DFT results

crystal & space group & system & functional & remark & result & observed \\
\hline
cubic Mo$_{2}$Co & Fm$\bar{3}$m, no. 225 & - & DFT (PBE) & not the ground state & formation energy 0.63 eV per atom & - \\
ZrO2 & Pca21 & +1% biaxial strain in the (100) plane & DFT (PBE) & - & lattice constant a 5.289 Å; lattice constant b 5.153 Å; lattice constant c 5.181 Å; density 5.797 g/cm³; mean distance to the nearest neighbour 2.088 Å; shortest distance from O to its first shell of neighbours 2.058 Å & ZrO2 (Pca21): a = 5.26, b = 5.068, c = 5.077 Å (diffraction, on the paper's own axes); unstrained ZrO2 (monoclinic, P21/c): density = 5.7 g/cm³ \\
trigonal ordered CuS$_{0.5}$Se$_{0.5}$ & P3m1, no. 156 & - & MACE-MPA-0 (machine-learned potential) & - & elastic constant C44 15.37 GPa & - \\
rhombohedral Fe$_{2}$Co$_{2}$Ni & R3m, no. 160 & -1.5% uniaxial strain along [11-20] & DFT (LDA) & - & magnetic moment 1.62 μB per atom & - \\
orthorhombic ordered Sn$_{0.125}$Ge$_{0.875}$ & Amm2, no. 38 & - & GFN1-xTB (tight binding) & - & density of states within about 0.2 eV of the Fermi level 0.032 states/eV per atom & - \\
AgBiSe2 & P3m1 & - & PBE+D3 & - & calculated band gap 1.04 eV & AgBiSe2 (P-3m1): band gap = 0.6 eV (at an unstated temperature) \\
monoclinic ordered Ta$_{0.5}$Nb$_{0.5}$As$_{0.375}$P$_{0.625}$ & Pm, no. 6 & +1.6% uniaxial strain along [100] & DFT (PBE) & - & longest distance from Ta to its first shell of neighbours 2.648 Å; mean transverse strain -0.501 % & - \\
ScAlO3 & R32 & - & DFT (r2SCAN) & - & formation energy -3.53 eV per atom & - \\
orthorhombic VTiSi$_{2}$ & Cmmm, no. 65 & +3% uniaxial strain along [001] & DFT (LDA) & - & density of states within about 0.2 eV of the Fermi level 0.638 states/eV per atom; mean Fermi velocity 3.247 10⁵ m/s; uniaxial stress, positive in tension 4.432 GPa & - \\
Ni3Pt & Pm-3m & on the lattice of Ni3Fe & revTPSS & - & magnetic moment 0.53 μB per atom & unstrained Ni3Pt (Cu3Au type (L1_2), ordered, Pm-3m): saturation moment per atom = 0.38 μB (annealed, ordered; extrapolated to 0 K) \\
rhombohedral ordered Hf$_{0.4}$Ti$_{0.6}$C & R$\bar{3}$m, no. 166 & -0.5% biaxial strain in the (0001) plane & PET-MAD-S 1.6 (machine-learned potential) & - & volume 11.1 Å³ per atom & - \\
monoclinic YSc$_{2}$AlN$_{4}$ & P2, no. 3 & - & DFT (PBE) & - & density 4.560 g/cm³; mean distance to the nearest neighbour 2.107 Å; lattice constant a 5.497 Å; lattice constant b 6.588 Å; lattice constant c 5.507 Å; β of the conventional cell 107.0 ° & - \\
orthorhombic Sr$_{2}$Mn$_{2}$O$_{5}$ & Pbam, no. 55 & spins ferromagnetic & WC & - & magnetic moment 0.89 μB per atom & - \\
GaAsP$_{2}$ & - & freestanding sheet, +1.5% uniaxial strain along a shortest lattice vector, other dimensions held & PET-OMAD-S+D3(BJ) (machine-learned potential) & - & energy relative to the unstrained cell 1.333 meV/atom; uniaxial stress, positive in tension 0.972 N/m & - \\
rhombohedral AgInPI & R3m, no. 160 & on the lattice of NaInPI & optB88-vdW & - & density of states within about 0.2 eV of the Fermi level 0.273 states/eV per atom; mean Fermi velocity 5.432 10⁵ m/s & - \\
rhombohedral Ba$_{2}$HgB$_{2}$O$_{6}$ & R$\bar{3}$m, no. 166 & at 8 GPa & DFT (PBE) & - & volume 13.3 Å³ per atom & - \\
Ca2CuB2O6 & R-3m & at 12 GPa & PW91 & - & density of states within about 0.4 eV of the Fermi level 0.188 states/eV per atom; spin polarisation near the Fermi level -79.56 %; largest spin moment on one atom 0.656 μB & - \\
Ti2SSe3 & P3m1 & - & GFN1-xTB (tight binding) & doubtful: it relaxed to a cell whose proportions differ from the given one's by over 8% & volume 18.7 Å³ per atom & - \\
cubic double perovskite Sr$_{2}$MgWO$_{6}$ & - & - & DFT (PBE) & - & volume 12.7 Å³ per atom & - \\
orthorhombic Sr$_{2}$SnS$_{4}$ & Ama2, no. 40 & +1% uniaxial strain along [100] & DFT (PBEsol) & - & volume 26.3 Å³ per atom & unstrained Sr2SnS4 (Ama2): volume = 26.61 Å³/atom (diffraction) \\
Sr2GaBiO6 & Fm-3m & on the lattice of Sr2GaTaO6 & DFT (PBEsol) & doubtful & shear modulus (Hill average) 98.33 GPa; Young's modulus (Hill average) 250.3 GPa; elastic constant C11 337.2 GPa; elastic constant C12 106.7 GPa; elastic constant C44 88.41 GPa; Poisson's ratio (Hill average) 0.273 & - \\
In8Se5S3 & P3m1 & +0.75% shear strain between [1-100] and [11-20] & MACE-MPA-0+D3(BJ) (machine-learned potential) & - & energy relative to the unstrained cell 0.110 meV/atom; shear stress 0.163 GPa & - \\
trigonal ordered AlSe$_{0.75}$S$_{0.25}$ & P3m1, no. 156 & - & PBE+D3(BJ) & - & calculated smallest direct gap 2.233 eV & - \\
WMo3Te8 & Imm2 & +0.5% uniaxial strain along [001] & rev-vdW-DF2 & - & energy relative to the unstrained cell 0.216 meV/atom; uniaxial stress, positive in tension 0.591 GPa & - \\
tetragonal ordered CuIn$_{0.5}$Al$_{0.5}$Te$_{2}$ & I$\bar{4}$, no. 82 & - & revPBE & doubtful: it includes the strain energy of another functional's geometry & formation energy -0.31 eV per atom & - \\
tetragonal CsGeClI$_{2}$ & P4/mmm, no. 123 & - & DFT (r2SCAN) & - & volume 37.9 Å³ per atom & - \\
tetragonal Ruddlesden-Popper Sr3Hf2O7 & I4/mmm & at 3 GPa & hybrid DFT (HSE06) & - & calculated smallest direct gap 5.508 eV & - \\
orthorhombic ordered K$_{0.5}$Rb$_{1.5}$NiO$_{2}$ & Amm2, no. 38 & -2.4% biaxial strain in the (001) plane & SevenNet-l3i5 (machine-learned potential) & - & energy relative to the unstrained cell 3.989 meV/atom; mean in-plane stress, positive in tension -1.218 GPa & - \\
cubic CrNbN$_{2}$ & Fd$\bar{3}$m, no. 227 & - & PET-OMat-S (machine-learned potential) & - & bulk modulus 300 GPa & - \\
rhombohedral ordered Zn$_{3}$Sb$_{1.5}$As$_{0.5}$ & R$\bar{3}$m, no. 166 & - & DFT (r2SCAN) & - & density 5.893 g/cm³; mean distance to the nearest neighbour 2.587 Å; lattice constant a 8.529 Å; lattice constant c 11.17 Å; mean distance from the Sb site to its 6 nearest neighbours 2.723 Å & - \\
cubic LaVO$_{3}$ & Pm$\bar{3}$m, no. 221 & on the lattice of NdVO3 & TPSS & - & density of states within about 0.2 eV of the Fermi level 0.661 states/eV per atom & - \\
trigonal Ti$_{3}$Nb$_{3}$Al$_{2}$C$_{4}$ & P3m1, no. 156 & -1% uniaxial strain along [11-20] & DFT (PBEsol) & - & density of states within about 0.4 eV of the Fermi level 0.320 states/eV per atom; energy relative to the unstrained cell 1.320 meV/atom; uniaxial stress, positive in tension -3.180 GPa & - \\